First-principles data

formula	space group	case	theory	bulk modulus B<sub>0</sub> [GPa]	measured
SnGe<sub>2</sub>N<sub>4</sub>	R3m, #160	-	PET-MAD-S 1.6 (machine-learned potential)	211	-
CdZn<sub>3</sub>S<sub>3</sub>Se	P3m1, #156	-	PET-MAD-S 1.6+D3(BJ) (machine-learned potential)	69	-
Ni4AgCuSn2	R-3m	-	PET-OMat-S (machine-learned potential)	140	-
InAl4P5	R3m	-	GGA-PBE	77	-
copper	Fm-3m, #225	-	GGA-PBE	146	bulk modulus 137 GPa (300 K)
Fe4CoPdNi2	Amm2	-	PET-OMat-S (machine-learned potential)	151	-
ZrTa<sub>2</sub>Ge<sub>2</sub>Si<sub>4</sub>	C2, #5	-	MACE-MPA-0 (machine-learned potential)	189	-
AgTl	P4/mmm, #123	-	GGA-PBE	40	-
Sc<sub>2</sub>PI<sub>3</sub>	P4/mmm, #123	-	BLYP	42	-
NbZn<sub>3</sub>	Pm-3m, #221	cell parameters taken from MnZn<sub>3</sub>	GGA-PBEsol	232	-
Ni<sub>2</sub>CN	P4/mmm, #123	-	GGA-PBE	250	-
Zn<sub>5</sub>HgSe<sub>6</sub>	P3m1, #156	-	SevenNet-0 (machine-learned potential)	54	-
3C-silver	-	-	LDA	132	bulk modulus 100 GPa (fcc, commercial purity)
K<sub>3</sub>Fe<sub>2</sub>Cl<sub>7</sub>	I4/mmm, #139	-	PET-OMat-S (machine-learned potential)	22	-
MgCdAlGa<sub>3</sub>O<sub>8</sub>	R3m, #160	-	MACE-MPA-0 (machine-learned potential)	159	-
AuIn<sub>2</sub>	Fm-3m, #225	-	LDA	85	-
half-Heusler TiNiGe	F-43m	-	GGA-PBE	145	-
CuAu-type InGaP<sub>2</sub>	-	-	MACE-MPA-0 (machine-learned potential)	74	-
gamma-CuBr	F-43m	-	GFN1-xTB (tight binding)	51	bulk modulus 36.6 GPa (powder, high-pressure neutron diffraction)
Hf3MoTi2N6	C2/m	-	PET-OMAD-S (machine-learned potential)	272	-
In<sub>2</sub>GaAlO<sub>6</sub>	R3, #146	-	GGA-PBEsol	179	-
Suzuki-type Li6MgCl8	Fm-3m	-	MACE-MPA-0 (machine-learned potential)	32	-
YScN<sub>2</sub>	P4/mmm, #123	-	LDA	199	-
ZrMn<sub>4</sub>Al<sub>8</sub>	I4/mmm, #139	-	MACE-MPA-0 (machine-learned potential)	104	-
MnNi2Cu2	I4/mmm	-	PET-OMat-S (machine-learned potential)	127	-
CsCl-type cesium iodide	Pm-3m, #221	-	GGA-PBE	15	bulk modulus 11.9 GPa (CsCl structure, from equation-of-state fit, high-pressure X-ray diffraction)
VMnZn	Ama2	-	PET-OMat-S (machine-learned potential)	119	-
TiTa<sub>4</sub>Ru<sub>5</sub>	P4/mmm, #123	-	PET-OMAD-S (machine-learned potential)	247	-
RbAu<sub>3</sub>PI	P3m1, #156	-	PET-OMat-S (machine-learned potential)	9	-
Cd<sub>2</sub>SeTe	P3m1, #156	-	GGA-PBE	39	-
GaBNSb	P-6m2, #187	-	PBE+D3(BJ)	65	-
RbScPBr	R3m, #160	-	MACE-MPA-0 (machine-learned potential)	37	-